DFT results

crystal & space group & system & method & theoretical energy band gap [eV] & measured \\
\hline
SnGeS4 & P2/m & sheet, 2 layers & PBE0@PBE & 2.33 & - \\
Ca12N4AsP3 & Pm & - & HSE06+D3(BJ) & 2.01 & - \\
TiSiC2(11-20) & R3m & 9.6 Å thin film & WC & 0.75 & - \\
ordered Ga0.5Al0.5N & R3m & - & PBE0@PBE & 4.67 & - \\
HfO2 & - & slab cut parallel to the (100) plane, ≈9 Å thick, Hf → Ti substitution at the outermost Hf sites & PBEsol & 1.53 & - \\
GeSi2N4(010) & P21/m & 7.4 Å thin film & PBE & 1.05 & - \\
InGaO3(0001) & R-3 & 9.4 Å thin film & PBE0@PBE & 4.21 & bulk InGaO3 (β-Ga2O3 type, C2/m): band gap 3.3 eV (approximate) \\
beta-Ge3N4 & - & - & PBE0@PBE & 4.37 & - \\
InP & - & slab cut parallel to the (110) plane, ≈8 Å thick, P → Sb substitution at the outermost P sites & PBE & 0.64 & - \\
stishovite (SiO2) & P42/mnm & (110) surface, 11.9 Å film & LDA & 4.03 & bulk SiO2 (P42/mnm): optical gap 8.75 eV (single crystal, 290 K, optical absorption threshold) \\
GeSiSO3 & P1 & - & HSE06@PBE & 5.04 & - \\
P-AuBr & - & - & HSE06@PBE & 2.40 & - \\
fcc Ag(110) & - & 7.1 Å thin film & PBE & 0.00 & bulk Ag (Fm-3m): band gap 0 eV (a metal, no gap) \\
fcc Ca & Fm-3m & - & PBEsol & 0.00 & band gap 0 eV (fcc, a metal, no gap) \\
ordered In0.8Ga0.2P0.8As0.2(010) & Cm & 4.1 Å thin film & HSE06@PBE & 2.31 & - \\
Hf2Zr2CN3(11-20) & R3m & 4.8 Å thin film & PBEsol & 0.00 & - \\